We ran optB88-vdW on N2 Ta1 V1 (P4/mmm, #123) and found that its formation energy is -1.1 eV per atom.
When Ag3 Br1 Cl2 (I4/mmm, #139) is calculated with GFN1-xTB (tight binding) (remark: without LO-TO splitting), the highest zone-center phonon is 191 cm⁻¹.
When Ga3AlN4 (P3m1) (-1.6% uniaxial strain along [0001]) is calculated with GW (G₀W₀@PBEsol), the theoretical band gap is 3.7 eV. Experimentally, Ga3AlN4 (alloy, P63mc) has a band gap of 3.95 eV (film, 106 nm, 300 K, spectroscopic ellipsometry).
We ran EAM (force field) on FeCo2Ni (P4mm) and found that its elastic constant C44 is 106.3 GPa, its Poisson's ratio (Hill average) is 0.338, its longitudinal speed of sound in a polycrystal is 5.256 km/s, its transverse speed of sound in a polycrystal is 2.597 km/s and its elastic Debye temperature is 388.1 K.